Compound  Space group  System  Theory  Remark  Result  measured
Rb2KHg3Sb2  R-3m, #166  -  vdW-DF3-opt1  -  density of states within about 0.2 eV of the Fermi level 0.873 states/eV per atom  -
Hf2InTe4  P2/m, #10  uniaxially strained by +3% along [010], zero transverse strain  r2SCAN  -  density of states within about 0.2 eV of the Fermi level 0.422 states/eV per atom; energy relative to the unstrained cell 6.371 meV/atom; uniaxial stress, positive in tension 1.905 GPa  -
IrPd  I41/amd, #141  with the lattice vectors of IrNi  HISS  -  density of states within about 0.2 eV of the Fermi level 0.594 states/eV per atom; mean Fermi velocity 6.540 10⁵ m/s  -
SrBa2YTe4  P2/m, #10  -  AM05  -  density of states within about 0.2 eV of the Fermi level 0.320 states/eV per atom  -
BiBr2I  P63/mmc, #194  -  r2SCAN  doubtful  density of states within about 0.2 eV of the Fermi level 0.837 states/eV per atom  -
PbCdSnTe3  P3m1  +1.2% biaxial strain in the (0001) plane  LDA  -  density of states within about 0.2 eV of the Fermi level 0.086 states/eV per atom  -
Sc5As4Te  Immm  -  PBEsol  -  density of states within about 0.2 eV of the Fermi level 0.211 states/eV per atom  -
AgRuNi2C  P4/mmm, #123  with the lattice vectors of MgRuNi2C  HSE06  -  density of states within about 0.2 eV of the Fermi level 0.340 states/eV per atom; spin polarisation near the Fermi level -35.54 %; largest spin moment on one atom 0.562 μB  -
Ti4NiRh  P4/mmm, #123  -3% isotropic strain within the (001) plane  PBEsol  doubtful: the average over energy may be far from the value at the Fermi level itself, and can even change the other way  density of states within about 0.2 eV of the Fermi level 0.696 states/eV per atom  -
Ta8Cr  I4/mmm  -  r2SCAN  -  density of states within about 0.2 eV of the Fermi level 1.222 states/eV per atom  -
TiSn3Se8  -  nanosheet, +0.75% in-plane uniaxial strain perpendicular to the shortest lattice vector  PBEsol  -  density of states within about 0.2 eV of the Fermi level 0.172 states/eV per atom; energy relative to the unstrained cell 0.387 meV/atom; uniaxial stress, positive in tension 0.387 N/m  -
CoPd  Pmma  +1.5% biaxial strain in the (001) plane  rMS-RPBEl  -  density of states within about 0.2 eV of the Fermi level 0.757 states/eV per atom; mean Fermi velocity 3.483 10⁵ m/s; spin polarisation near the Fermi level -63.71 %; largest spin moment on one atom 2.082 μB  unstrained Co0.5Pd0.5 (alloy, Fm-3m): ordered moment 1.97 μB (for Co, magnetic diffuse neutron scattering)
S  I4/mmm, #139  pressure: 1 GPa  optPBE-vdW  -  density of states within about 0.2 eV of the Fermi level 0.348 states/eV per atom; mean Fermi velocity 8.313 10⁵ m/s  -
AlSb2GaN4  I-4, #82  -  PBEsol  -  density of states within about 0.2 eV of the Fermi level 0.300 states/eV per atom  -
Nb3Ru4Cu  I4/mmm, #139  -  PBEsol  -  density of states within about 0.2 eV of the Fermi level 0.349 states/eV per atom; shear modulus (Hill average) 100.2 GPa; Young's modulus (Hill average) 265.4 GPa; elastic constant C11 407.0 GPa; elastic constant C12 164.0 GPa; elastic constant C13 188.6 GPa  -
SrMoF6  C2/m, #12  -  BLYP  -  density of states within about 0.2 eV of the Fermi level 0.812 states/eV per atom; spin polarisation near the Fermi level 100 %; largest spin moment on one atom 1.544 μB  -
Ga3AsTe3  R3m, #160  -  LDA  -  density of states within about 0.2 eV of the Fermi level 0.271 states/eV per atom  -
Ca2MgNi4Al3  P-4m2, #115  uniaxially strained by +1.6% along [001], zero transverse strain  WC  doubtful  density of states within about 0.2 eV of the Fermi level 0.602 states/eV per atom  -
GeSbTe3  R3m, #160  (0001) biaxial strain, ε∥ = +4.5%, ε⊥ = 0  r²SCAN+rVV10  -  density of states within about 0.2 eV of the Fermi level 0.683 states/eV per atom; mean in-plane stress, positive in tension 3.531 GPa  -
Y3RuSn3Ge2  P-62m  -0.75% uniaxial strain along [1-100]  SG4  -  density of states within about 0.2 eV of the Fermi level 0.550 states/eV per atom  -
Ag5Zn4Al  P4/mmm  -  SCAN+rVV10  -  density of states within about 0.2 eV of the Fermi level 0.226 states/eV per atom  -
Sc4Co2NiZn  R-3m  +3% uniaxial strain along [1-100]  WC  -  density of states within about 0.2 eV of the Fermi level 0.722 states/eV per atom  -
CaTiS3  Pm-3m, #221  -  PBEsol  -  density of states within about 0.2 eV of the Fermi level 0.305 states/eV per atom; shear modulus (Hill average) 29.82 GPa; Young's modulus (Hill average) 79.90 GPa; elastic constant C11 135.6 GPa; elastic constant C12 56.77 GPa; elastic constant C44 24.72 GPa  -
BaCuTiH6  F-43m, #216  uniaxially strained by +1% along [111]  PBEsol  -  density of states within about 0.2 eV of the Fermi level 0.722 states/eV per atom; spin polarisation near the Fermi level 88.78 %; largest spin moment on one atom 0.814 μB; energy relative to the unstrained cell -1.028 meV/atom; uniaxial stress, positive in tension 0.454 GPa  -
ZrTa2Fe3  P4/mmm, #123  +2.4% isotropic strain within the (001) plane  MN15-L  -  density of states within about 0.2 eV of the Fermi level 0.689 states/eV per atom; spin polarisation near the Fermi level 13.81 %; largest spin moment on one atom 2.548 μB  -
Zr2IrRu3  R-3m, #166  +0.75% isotropic strain within the (0001) plane  HSE06  doubtful: the average over energy may be far from the value at the Fermi level itself, and can even change the other way  density of states within about 0.2 eV of the Fermi level 0.613 states/eV per atom  -
CoNi3PtGe  P3m1, #156  -  r2SCAN  -  density of states within about 0.2 eV of the Fermi level 0.710 states/eV per atom; spin polarisation near the Fermi level -42.48 %; largest spin moment on one atom 1.535 μB  -
Zr2NiGeSi  C2/m, #12  +1.2% isotropic strain within the (001) plane  HISS  -  density of states within about 0.2 eV of the Fermi level 0.390 states/eV per atom  -
Hf2CS MAX phase  -  -  LDA  -  density of states within about 0.2 eV of the Fermi level 0.172 states/eV per atom  -
Hf4Zr2GaBi2  Amm2, #38  -  PBEsol  -  density of states within about 0.2 eV of the Fermi level 0.367 states/eV per atom  -
TaNb2P3  Immm, #71  pressure: 3 GPa  SCAN  -  density of states within about 0.2 eV of the Fermi level 0.608 states/eV per atom  -
Pd2Ge  P-62m, #189  with the lattice vectors of Ni2Ge  PBEsol  -  density of states within about 0.2 eV of the Fermi level 0.187 states/eV per atom  -